orthorhombic ZnSO<sub>4</sub> [Pnma, No. 62]; DFT-r2SCAN; volume: 11.4 Å³/atom; vs experiment: volume 11.55 Å³/atom (diffraction)
cubic Rb<sub>3</sub>Sb [Fm-3m, No. 225], (331) surface; r²SCAN+rVV10 (remark: perhaps lowered by a distortion); surface energy: 0.30 J/m2
HS–Si–Si(NH)–CH<sub>3</sub> dimer structure (applied strain: +2%); VASP (PBE, half hole); Si 2p shift of the right atom: 0.29 eV
LaNiGe2 [Cmcm], (111) surface, no spin; DFT-r2SCAN; surface energy: 1.23 J/m2
orthorhombic YAuSe<sub>2</sub> [Pnma, No. 62]; r²SCAN+rVV10; calculated least direct gap: 2.08 eV
20 µm, 2×10¹⁵ cm⁻³ doped 3C-GaN drift region; Quantum ESPRESSO (PBE); breakdown voltage: 1440 V; log10 of the tunnelling current at breakdown: -6.30 A/cm²; electrons' drift velocity at breakdown: 1.38 10⁷ cm/s
Ge(111) terminated with 2/3 Cl and 1/3 N under +1% strain; DFT-PBEsol; grafting energy: 0.734 eV per site
Si, doped with 10^19.3 cm⁻³ Ga, grown at 900 °C; VASP (PBEsol); log10 of the holes per cm³: 19.30; acceptor level: 0.0362 eV; log10 of the compensating charge per cm³: 12.64; log10 of the solubility per cm³: 19.88; supersaturation: -0.162 eV
tetragonal LiCaRu<sub>4</sub>As<sub>4</sub> [P4mm, No. 99], (001) surface; PET-MAD; transition-state energy for splitting N2 by a learned potential, which relaxed the structures: 2.24 eV; adsorption energy of whole N2 by a learned potential, which relaxed the structures: -0.64 eV; energy of N2's fragments side by side by a learned potential, which relaxed the structures: 1.48 eV
ZnTe co-doped with 10^19.1 cm⁻³ P and 10^20.7 cm⁻³ S and grown at 1000 °C with an anion share of 1; VASP (PBEsol); log10 of the holes per cm³: 19.58; acceptor level: 0.0447 eV; log10 of the compensating charge per cm³: 15.18; supersaturation: -0.0166 eV
orthorhombic Ba<sub>3</sub>GeO [Pnma, No. 62]; r²SCAN+rVV10; volume: 30.5 Å³/atom
Nb4NiSn2Si [I4/mcm]; DFT-r2SCAN; energy of formation: -0.40 eV/atom